C12H16I3KMnO15 (P1): calculated and measured properties

Volume. Calculations give 11.68 Å³/atom with r²SCAN+U+rVV10. Experiment gives 12.11 Å³/atom (296 K, diffraction).